B3LYP gives Y2TiO5 (space group Cmcm) a computed band gap of 5.03 eV.
HSE06@PBE predicts that ordered In0.25Ga0.75Te0.375Se0.625 (space group P3m1) (under 0.5 GPa pressure) has a computed band gap of 1.03 eV.
In the lab, WC (P-6m2) shows a band gap of 0 eV (a metal, no gap). PBE gives WC (space group Cmcm) a computed band gap of 0.00 eV.
GW (G₀W₀@PBE) predicts that InGa2AlSb4 (space group Pmm2) has a computed band gap of 0.70 eV.
optB88-vdW gives InAl2P2As (space group P3m1) a computed band gap of 1.45 eV.
PBEsol predicts that ordered AlAs0.25P0.75 (space group P-43m) has a computed band gap of 1.15 eV.
HSE06 predicts that Pb2HfSnO6 (space group P4/mmm) has a computed band gap of 3.62 eV.
PBEsol gives ordered Nb0.5Ta0.5N (space group P-6m2) (under biaxial strain of -1.5% in the (0001) plane) a computed band gap of 0.00 eV.
r²SCAN gives ZrSiC2 (space group R3m) (ε_[0001] = +0.75%, uniaxial) a computed band gap of 1.24 eV.
LDA gives ordered In0.25Ga0.5Al0.25P (space group Cm) a computed band gap of 1.19 eV.
When unstrained HfO2 (phase not stated) is measured, the band gap is 5.8 eV. PBE0@PBE gives t-HfO2 (under biaxial strain of +0.8% in the (001) plane) a computed band gap of 7.17 eV.
Measurements on GeTe (amorphous) find an optical gap of 0.5 eV (300 K, photon energy where absorption coefficient is 100 cm-1, optical absorption). PBE0 predicts that cubic GeTe (space group Fm-3m) (remark: doubtful: the step to a band edge, which was taken from another method's bands, may not hold here) has a computed band gap of 1.01 eV.
HSE06@PBE predicts that MgCd2S3 (space group P63mc) (under biaxial strain of -2% in the (10-10) plane) has a computed band gap of 2.56 eV.
r2SCANh predicts that GaAl2P3 (space group P3m1) (fixed GaAl2As3 cell) has a computed band gap of 2.22 eV.
PBE+D3(BJ) predicts that ordered SnS1.5Se0.5 (space group Cm) has a computed band gap of 0.61 eV.
Experiment gives PbS0.5Se0.5 (alloy, Fm-3m) a band gap of 0.33 eV (300 K). PBE predicts that ordered PbS0.5Se0.5 (space group P4/nmm) has a computed band gap of 0.46 eV.
HSE06 gives ordered Sc0.5In0.5N (space group P-3m1) a computed band gap of 1.77 eV.
r²SCAN predicts that ordered NbAs0.5P0.5 (space group Cc) has a computed band gap of 0.00 eV.
HSE06@PBE gives ordered YTa0.5Nb0.5O4 (space group Pnc2) a computed band gap of 5.01 eV.
PBEsol+D3(BJ) gives ordered In0.25Ga0.75Se0.625S0.375 (space group P3m1) (ε_[11-20] = +0.8%, uniaxial) a computed band gap of 0.61 eV.
As measured, unstrained NbC (Fm-3m) has a band gap of 0 eV (a metal, no gap). r²SCAN predicts that rock-salt NbC (space group Fm-3m) (-2.4% biaxial strain in the (001) plane) has a computed band gap of 0.00 eV.
In experiments on Bi2Sn2O7 (phase not stated), the optical gap is 2.79 eV (powder, direct-transition Tauc plot, UV-vis diffuse reflectance). PBE predicts that pyrochlore Bi2Sn2O7 (space group Fd-3m) has a computed band gap of 2.71 eV.
HSE06@PBE gives B2NP (space group P-6m2) (at 2 GPa) a computed band gap of 0.74 eV.
r2SCAN+D3(BJ) gives HfSnSe2Te2 (space group Pm) (under biaxial strain of -1.2% in the (100) plane) a computed band gap of 0.00 eV.
HSE06@PBE gives InGaAl2Se6 (space group R3) (+2.25% shear strain between [0001] and [1-100]) a computed band gap of 0.97 eV.
PW91 predicts that ordered AuCl0.75Br0.25 (space group P4/mmm) has a computed band gap of 0.00 eV.
HSE06@PBE gives CsSrBr3 (space group P1) (under 1 GPa pressure) a computed band gap of 5.39 eV.
PBEsol gives Sc2Zr2O7 (space group Fd-3m) a computed band gap of 1.72 eV.
HSE06 gives SbBr3 (space group P63) a computed band gap of 2.85 eV.
RPBE+SOC gives a sheet of WReSSe3 a computed band gap of 0.00 eV.
When In2O3 (Ia-3) is measured, the band gap is 2.7 eV (300 K, indirect). r2SCAN+D4 predicts that In2O3 (space group Pbcn) has a computed band gap of 1.56 eV.
HSE06 predicts that Ge4SSe2Te (space group Pm) (+1.5% uniaxial strain along [001]) has a computed band gap of 1.00 eV.